Debye temperature, by material and method

fluorite-type AuGa2: calculated: GGA-PBEsol 175.1 K; GGA-PBE 161.7 K; MACE-MPA-0 (machine-learned potential) 150.8 K; r²SCAN 173.2 K; PET-MAD-S 1.6 (machine-learned potential) 175.2 K | experiment: 192 K (CaF2 type, calorimetric, from 1.4-4.2 K heat capacity, low-temperature calorimetry)
rutile GeO2: calculated: GGA-PBEsol 727.7 K; r²SCAN 775.7 K; GGA-PBE 701.8 K; LDA 740.1 K; HSE 775 K | experiment: 870 K (tetragonal)
fluorite ThO2: calculated: r²SCAN 417 K | experiment: 560 K
spinel LiTi2O4: calculated: r²SCAN 669 K; GGA-PBE 645 K; MS2 646 K; LDA 659 K; AM05 650 K | experiment: 685 K (spinel, 10 K, calorimetric, specific heat T^3 term)
hexagonal close-packed Li: calculated: GGA-PBEsol 353.4 K; r²SCAN 380.4 K; GGA-PBE 346.5 K; HSE 385.9 K; MEAM (force field) 377.2 K | experiment: 355 K (hcp, calorimetric)
PrOs4As12 (Im-3): calculated: r²SCAN 383 K | experiment: 260 K (skutterudite, single crystal, calorimetric, from fit above 10 K, specific heat)
delta-VN: calculated: PBE0 911 K; HSE 908 K; GGA-PBEsol 848.3 K; PET-MAD-S 1.6 (machine-learned potential) 678.8 K; GGA-PBE 819.5 K | experiment: 420 K (calorimetric); 527 K (NaCl type, 298 K, diffraction, X-ray Debye-Waller factors)
HfFe6Ge6-type LuV6Sn6: calculated: r²SCAN 404 K | experiment: 400 K (single crystal, calorimetric, T^3 term of low-temperature heat capacity in 20 kOe)